DFT results

Within r2SCAN meta-GGA, the (1 0 0) face of monoclinic MnAu6Ag2 (space group C2/m, #12) (t_film = 8.6 Å) is found to have a surface energy γ of 1.09 J m⁻².
Within DFT (PBEsol), the (0 1 0) face of orthorhombic CsBF4 (space group Pnma, #62) (t_film = 8.7 Å) is found to have a CBM depth below vacuum of 1.25 eV.
Within r2SCAN meta-GGA, a cesium-for-barium substitution (10-fold site) in hexagonal Ba4Al5 (space group P63/mmc, #194) (substitution level 1/16) (remark: doubtful: the cells may be in different spin or electronic states, so their differences needn't come from the stated change) is found to have an energy of substitution of 0.58 eV.
A neutral Al vacancy (site 1 of 3) in Al3B3P4As2 (space group Cm) (48-atom cell, from the pure elements) was studied in r2SCAN meta-GGA, where its defect formation enthalpy ΔHf equals 2.37 eV.
Within r2SCAN meta-GGA, Cu substituting for Mg in MgPtO3 (space group R3c) (1 in 8) is found to have a cell parameter a of 5.155 Å, a length of lattice vector c of 13.73 Å, a mean dopant–neighbour distance over the 6 closest atoms of 2.073 Å and a relative change in volume per atom of 0.080 %.
Within DFT (PBEsol), the (0 0 1) face of monoclinic Hf2CoNi6 (space group C2/m, #12) (t_film = 17.8 Å) is found to have a magnetization M of 0.11 μB per atom.
The neutral niobium vacancy (site 3 of 3) in trigonal Nb10Si6C (space group P-31m, #162) (34-atom supercell, elemental reference states) was studied in PET-OMAD-S (machine-learned potential), where its defect formation enthalpy ΔHf equals 3.57 eV.
monoclinic La2Pd6SnGe (space group C2/m, #12) was studied in DFT (PBEsol), where its avg. distance from Ge to its 6 NNs equals 2.485 Å and its avg. distance from Sn to its 6 NNs equals 2.645 Å.
An aluminum-for-copper substitution in tetragonal Ba2CuZnO4 (space group P4/mmm, #123) (substitution level 1/4) was studied in r2SCAN+SOC, where its energy of substitution equals -4.37 eV.
Within BLYP, Nb3WPt2Al6 (space group R3m) (remark: doubtful: it includes the strain energy of another functional's geometry) is found to have a formation energy from the elements of -0.55 eV atom⁻¹.
Within HSE06 hybrid DFT, a boron-for-carbon substitution in tetragonal HgFeC4N4S4 (space group I-4, #82) (with 12.5% boron) is found to have a calculated energy gap between occupied and unoccupied states of 1.702 eV, a net spin magnetization integrated over the cell of 9 Bohr magnetons and a largest atomic spin magnetic moment of 4.021 Bohr magnetons.
A tin-for-antimony substitution (site 2 of 2) in trigonal AuSb4Te7 (space group P-3m1, #164) (substitution level 1/12) was studied in rVV10, where its electronic DOS in a window of about ±0.4 eV centered on the Fermi energy equals 0.456 states/eV per atom.
The (0 0 1) face of tetragonal Mg2PdSn2 (space group I41/amd, #141) (t_film = 9.8 Å) was studied in r2SCAN meta-GGA, where its workfunction equals 4.00 eV.
cubic TaCo2Al (space group Fm-3m, #225) was studied in DFT-LDA, where its magnetization M equals 0.40 μB per atom. Measurements on it find a saturation moment per atom of 0.375 μB.
The (3 1 1) face of cubic Pt (space group Fm-3m, #225) (t_film = 3.5 Å) was studied in HSE12s, where its calculated Eg equals 0.00 eV. Measurements on bulk Pt (Fm-3m) find a band gap of 0 eV (a metal, no gap).
The (1 1 0) face of tetragonal MoFe4 (space group I4/m, #87) (t_film = 9.0 Å) was studied in EAM (force field), where its surface energy γ equals 1.76 J m⁻².